| crystal | symmetry | system | theory | remark | highest phonon wavenumber at q = 0 (without LO–TO splitting) [1/cm] | lab value |
|---|---|---|---|---|---|---|
| In5N2PAs2 | R3m | (0001)-plane biaxial strain: +2.4% | PET-OMAD-S (machine-learned potential) | without LO-TO splitting | 511 | - |
| MgSi2 | R-3m | - | PET-OMAD-S (machine-learned potential) | without LO-TO splitting | 446 | - |
| Ti2Ag | I4/mmm | +2% uniaxial strain along [100] | GGA-PBEsol | without LO-TO splitting | 298 | - |
| ordered ZnCl1.5Br0.5 | Pmm2 | - | HSE06+D3(BJ) | without LO-TO splitting | 307 | - |
| BaCa2S3 | Immm | - | SevenNet-l3i5 (machine-learned potential) | without LO-TO splitting | 287 | - |
| AlAsSiSe | P3m1 | - | HSE06+D3 | without LO-TO splitting | 507 | - |
| EuLaPd2Sb2 | P-3m1 | - | HISS | without LO-TO splitting | 196 | - |
| cubic boron monoarsenide | F-43m | +1.6% strain applied along the [110] axis | r²SCAN | without LO-TO splitting | 699 | unstrained BAs (zinc blende, F-43m): highest zone-centre phonon = 698 cm⁻¹ (single crystal, 294 K, Raman spectroscopy) |
| TiRh2 | Cmmm | +1% (001) biaxial strain, out-of-plane dimension fixed | HSE | without LO-TO splitting | 278 | - |
| Ga4BP5 | I-4m2 | - | PET-MAD-S 1.6 (machine-learned potential) | without LO-TO splitting | 649 | - |
| In4Se5S | Cm | - | r²SCAN+D3(BJ) | without LO-TO splitting | 292 | - |
| Rb2In2PbSn | P4mm | - | MACE-MPA-0 (machine-learned potential) | without LO-TO splitting | 109 | - |
| Ag2ZnSiO4 | I-42m | - | SevenNet-0 (machine-learned potential) | without LO-TO splitting | 810 | - |
| wurtzite aluminium arsenide | - | P = 4 GPa | GGA-PBEsol | without LO-TO splitting | 379 | AlAs (zinc blende, F-43m) at ambient pressure: highest zone-centre phonon = 363 cm⁻¹ (Raman) |
| HfZrGe | P4/nmm | - | GGA-PBEsol | without LO-TO splitting | 263 | - |
| LuCo2Ge2 | I4/mmm | uniaxial strain ∥ [001]: +3%, transverse dimensions constant | r²SCAN | without LO-TO splitting | 305 | - |